Q: What does PET-MAD-S 1.6 (machine-learned potential) give for CsCd4N2As [P4/mmm]?
A: The incompressibility is 42 GPa.

Experiment gives unstrained In2Te3 (F-43m) a band gap of 1.2 eV.
Q: What does HSE06+D3 give for In2Te3 [Cmc21] (+0.5% biaxial strain in the (001) plane)?
A: The calculated VBM–CBM gap is 0.8 eV.

Task: estimate the MACE-MPA-0 (machine-learned potential) result for KNaMnCl6 [P312, No. 149] (remark: without LO-TO splitting).
Answer: top zone-centre optical mode 309 cm-1

Task: estimate the optPBE-vdW result for MnFe3Co2Ni2 [Amm2, No. 38] (at 10 GPa).
Answer: calculated VBM–CBM gap 0.0 eV

Task: estimate the DD-PBE0 result for C10H6Cl2N4 [P-1, No. 2].
Answer: calculated minimum direct band gap 3.819 eV

Task: estimate the DFT (r2SCAN) result for YWO4 [I4_1/a, No. 88].
Answer: density of states within about 0.4 eV of the Fermi energy 0.488 states/eV per atom

Q: What does hybrid DFT (HSE06) give for Zr3AlO [Cmcm, No. 63]?
A: The calculated VBM–CBM gap is 0.0 eV.

Q: What does MACE-MPA-0 (machine-learned potential) give for ZnHfNbC [P2/m]?
A: The incompressibility is 124 GPa.

Task: estimate the SCAN result for InAlO3 [R3c, No. 161] (-1.5% biaxial strain in the (0001) plane).
Answer: hole eff. mass (directional harmonic avg.) 2.148 m₀, E_strained − E_unstrained 8.394 meV per atom and avg. in-plane stress (+ = tension) -8.108 GPa

Task: estimate the DFT-PBEsol result for SrMnZnP [P4/nmm].
Answer: calculated VBM–CBM gap 0.0 eV

As measured, VSi2 (P6422) has a C33 of 422.3 GPa (experimental value quoted from Chu et al. 1996), a C44 of 135.7 GPa (experimental value quoted from Chu et al. 1996), a Poisson's ratio of 0.158 (single crystal, Hill average of measured single-crystal elastic constants), a longitudinal speed of sound of 8.757 km/s (ultrasonic), a transverse speed of sound of 5.535 km/s (ultrasonic) and a Debye temperature of 665 K (calorimetric, low-temperature specific heat).
Task: estimate the DFT-PBEsol result for C40 VSi2.
Answer: elastic stiffness coefficient c33 467.4 GPa, elastic stiffness coefficient c44 140.1 GPa, νH 0.172, isotropic aggregate VP 9.145 km s⁻¹, S-wave velocity of the polycrystalline material 5.753 km s⁻¹ and Debye characteristic temperature from elastic data 813.5 K

Q: What does rVV10 give for InSb5Te9 [P3m1, No. 156]?
A: The elastic stiffness coefficient c11 is 58.85 GPa, the elastic stiffness coefficient c12 is 30.42 GPa, the elastic stiffness coefficient c13 is 24.78 GPa, the elastic stiffness coefficient c33 is 42.25 GPa and the elastic stiffness coefficient c44 is 0.63 GPa.

Experiment gives unstrained SrMnSb2 (orthorhombic Pnma) an ordered moment of 4 μB (single crystal, for Mn, 80 K, single-crystal neutron diffraction).
Task: estimate the DFT (r2SCAN) result for SrMnSb2 [P4/nmm] (+1.5% biaxial strain in the (001) plane, other dimensions held).
Answer: maximum site-projected spin moment 4.298 μB, E_strained − E_unstrained 4.538 meV per atom and avg. in-plane stress (+ = tension) 1.650 GPa

Q: What does SevenNet-l3i5+D3(BJ) (machine-learned potential) give for Ba2AlNbO6 [Fm-3m, No. 225] (remark: without LO-TO splitting)?
A: The top zone-centre optical mode is 750 cm-1.

Q: What does DFT (r2SCAN) give for Ca2AlTaO6 [Fm-3m, No. 225]?
A: The median photon energy of the optical transitions is 8.680 eV.

Q: What does LAK give for Hf4GaS8 [F-43m] (remark: doubtful: it includes the strain energy of another functional's geometry)?
A: The formation energy per atom is -1.6 eV per atom.

Q: What does hybrid DFT (HSE06) give for ordered Mg0.5Zn0.5S [Cc, No. 9]?
A: The calculated VBM–CBM gap is 3.9 eV.

Task: estimate the r2SCAN+D3(BJ) result for Sn2Ta2SSe7 [P3m1, No. 156] (+1.6% biaxial strain in the (0001) plane).
Answer: atomic volume 24 Å3/atom

Q: What does optB86b-vdW give for ZnSnS [P21/m] (on the lattice of HgSnS)?
A: The density of states within about 0.2 eV of the Fermi energy is 0.239 states/eV per atom.

Q: What does DFT-PBEsol give for Mg2LiAlSe4 [I-42m, No. 121]?
A: The hole eff. mass (directional harmonic avg.) is 0.622 m₀, the Voigt–Reuss–Hill shear modulus is 15.74 GPa, the isotropic Young's modulus in the Voigt–Reuss–Hill (VRH) scheme is 42.10 GPa, the elastic stiffness coefficient c11 is 56.54 GPa and the elastic stiffness coefficient c12 is 33.62 GPa.

Task: estimate the HSEsol result for CoAl2SeO8 [Cmmm, No. 65] (on the lattice of CoAl2TeO8).
Answer: total magnetic moment per atom 0.1 Bohr magnetons per atom

Q: What does hybrid DFT (HSE06) give for Y3PdNiCuAl3 [P-6, No. 174]?
A: The incompressibility is 90 GPa.

Task: estimate the PET-OMAD-S (machine-learned potential) result for CaMg2BN3 [I4/mmm].
Answer: lowest zone-centre optic mode frequency (negative when imaginary) 127.7 cm-1

Task: estimate the MACE-MPA-0 (machine-learned potential) result for MgY2SiO6 [R-3, No. 148].
Answer: Voigt–Reuss–Hill shear modulus 75.44 GPa, isotropic Young's modulus in the Voigt–Reuss–Hill (VRH) scheme 193.9 GPa, elastic stiffness coefficient c11 287.8 GPa, elastic stiffness coefficient c12 105.6 GPa, elastic stiffness coefficient c13 61.23 GPa and elastic stiffness coefficient c33 320.4 GPa

Task: estimate the HISS+SOC result for Cr6C5 [C2/m, No. 12].
Answer: density of states within about 0.4 eV of the Fermi energy 0.322 states/eV per atom

Task: estimate the SevenNet-l3i5 (machine-learned potential) result for CrRu2Ni9 [P4/mmm, No. 123].
Answer: atomic volume 11 Å3/atom

Measurements on unstrained BaO (NaCl type, Fm-3m) find a smallest direct gap of 3.98 eV (single crystal, 2 K, direct gap at X point).
Q: What does hybrid DFT (HSE06) give for NiAs-type BaO [P63/mmc] (-1.6% biaxial strain in the (11-20) plane)?
A: The calculated minimum direct band gap is 3.833 eV, the median photon energy of the optical transitions is 9.628 eV, the E_strained − E_unstrained is 4.716 meV per atom and the avg. in-plane stress (+ = tension) is -2.209 GPa.

Task: estimate the DFT (LDA) result for TlInB2O6 [R-3, No. 148] (-1% biaxial strain in the (11-20) plane).
Answer: me* 0.47 m₀

Task: estimate the r2SCAN+D3(BJ) result for Hf2TiSe6 [C2/m, No. 12].
Answer: formation energy per atom -1.5 eV per atom

Task: estimate the r2SCAN-L result for Cr3AgSe8 [C2/m] (no spin).
Answer: density of states within about 0.4 eV of the Fermi energy 0.772 states/eV per atom

Measurements on SiC (P63mc) find a band gap of 2.86 eV (8H, indirect, exciton gap).
Q: What does evGW0@r2SCAN give for 8H-SiC [P6_3mc, No. 186]?
A: The calculated VBM–CBM gap is 2.7 eV.

Q: What does DFT (r2SCAN) give for CrSn [P2_13, No. 198] (remark: not the ground state)?
A: The density of states within about 0.2 eV of the Fermi energy is 0.748 states/eV per atom, the spin polarisation of the electronic states near the Fermi level is -27.31 % and the maximum site-projected spin moment is 3.584 μB.